| compound | symmetry | case | experiment | theory | remark | V/N [A^3/atom] |
|---|---|---|---|---|---|---|
| tetragonal rutile VO$_2$ | - | - | volume 9.77 Å³/atom (diffraction) | PET-OMat-S (machine-learned potential) | doubtful: it relaxed to a cell whose proportions differ from the given one's by over 8% | 10.3 |
| AlSb | F$\bar{4}$3m | - | volume 28.86 Å³/atom (diffraction) | GGA-PBE | - | 30.3 |
| ZnHgSSe | R3m | - | - | GGA-PBEsol | - | 23.8 |
| InAuO$_2$ | P6$_3$/mmc | -1.2% uniaxial strain along [11-20] | - | PET-OMat-S (machine-learned potential) | - | 15.3 |
| cubic V$_3$Si | - | - | volume 13.03 Å³/atom (diffraction) | SevenNet-0 (machine-learned potential) | - | 13.0 |
| SnHf$_2$SiO$_8$ | I$\bar{4}$m2 | +1.5% biaxial strain in the (100) plane | - | GGA-PBEsol | - | 12.1 |
| Mo2S3Se | P-3m1 | +3% biaxial strain in the (0001) plane | - | LDA | - | 18.5 |
| Co | Fd$\bar{3}$m | - | Co (Fm-3m): volume 11.13 Å³/atom (diffraction) | GGA-PBEsol | - | 10.9 |
| InZnScO$_4$ | R3m | +1% biaxial strain in the (0001) plane | - | rev-vdW-DF2 | - | 13.1 |
| MnCaF$_4$ | I4/mcm | - | - | CHGNet 0.3.0 (machine-learned potential) | - | 13.6 |
| Cu$_5$Ni$_4$Co | P$\bar{6}$m2 | -3% biaxial strain in the (0001) plane | - | EAM (force field) | - | 11.0 |
| GaLiSe$_2$ | Ima2 | - | GaLiSe2 (Pna21): volume 22.98 Å³/atom (diffraction) | GGA-PBEsol | - | 23.0 |
| ZnI$_2$ | P4$_2$/nmc | - | - | rVV10 | - | 36.3 |
| PbSc$_3$C | Pm$\bar{3}$m | +1.5% biaxial strain in the (001) plane | - | PET-MAD-S 1.6 (machine-learned potential) | - | 19.3 |
| InGaAlP3 | Cm | - | - | PET-OMat-S+D3(BJ) (machine-learned potential) | - | 21.8 |
| ordered Hf$_{0.5}$Zr$_{0.5}$N | C2/m | - | - | r²SCAN | - | 11.8 |
| Sn | Pm$\bar{3}$m | at 0.5 GPa | Sn (I41/amd) at ambient pressure: volume 27.06 Å³/atom (298 K, diffraction) | r²SCAN | - | 28.3 |
| GaAlNd$_2$O$_6$ | R$\bar{3}$ | +3% biaxial strain in the (0001) plane | - | GGA-PBEsol | - | 11.3 |
| Ni$_3$Ru$_7$ | Amm2 | -0.8% biaxial strain in the (100) plane | - | PET-OMat-S (machine-learned potential) | - | 12.8 |
| Cd$_6$PbS$_7$ | R3m | - | - | PET-OMat-S (machine-learned potential) | - | 27.4 |
| Bi3As5 | R3m | at 2 GPa | - | GGA-PBEsol | - | 25.2 |
| Hg$_2$Pb$_6$S$_3$Se$_5$ | Pm | - | - | r²SCAN | - | 28.5 |
| CsCl-type ZrCu | - | - | - | revPBE | - | 17.7 |
| cubic TiSrO$_3$ | - | at 5 GPa | TiSrO3 (Pm-3m) at ambient pressure: volume 11.85 Å³/atom (diffraction) | PET-OMAD-S (machine-learned potential) | - | 11.5 |